DFT results

r²SCAN run on KGdTe2 (R-3m) finished: net magnetization = 0.00 Bohr magnetons per atom
HSE06 run on AgCuAl2S4 (I-42m, No. 121) finished: calculated minimum vertical gap between the valence and conduction bands = 2.53 eV
HSE06 run on chalcopyrite CdSnP2 finished: κL along a at 300 K (HSE06, BTE) = 19.20 W/m-K, κL along b at 300 K (BTE, HSE06) = 19.20 W/m-K, lattice part of the thermal conductivity parallel to c at 300 K (Boltzmann transport theory, HSE06 hybrid DFT) = 20.26 W/m-K, HSE06 BTE mean free path Λ50 at 50% thermal conductivity accumulation at 300 K = 393.6 nm, average lattice thermal conductivity without isotope scattering at 300 K from the Boltzmann transport equation using HSE06 = 20.44 W/m-K, 4ph share of the total scattering rate of heat-carrying phonons at 300 K (HSE06 phonon BTE) = 15.0 % [experiment: thermal conductivity 14 W/(m K) (chalcopyrite, 300 K)]
HSE06 run on tetragonal SrHfO3 (I4/mcm) finished: calculated minimum vertical gap between the valence and conduction bands = 5.78 eV, calculated band-gap energy (incl. SOC) = 5.64 eV [experiment: SrHfO3 (Pnma): band gap 6.1 eV (film, spectroscopic ellipsometry); SrHfO3 (cubic perovskite, Pm-3m): band gap 6.1 eV]
r²SCAN run on Ca2Pt3Al9 (Cmcm, No. 63), (001)-oriented surface finished: surface energy = 1.35 J/m^2
r²SCAN run on SrIn2O4 (Pnma) finished: shear modulus μ = 72 GPa, elastic modulus (E) = 185 GPa
r²SCAN+rVV10 run on SnSeS (P21/c) finished: shear modulus μ = 8 GPa, elastic modulus (E) = 20 GPa
GGA-PBEsol run on TaO (Pm-3m) finished: crystal density = 13.33 g/cm3, formation energy with respect to competing phases = -11 meV atom⁻¹, total DOS at the Fermi energy = 0.31 per eV per atom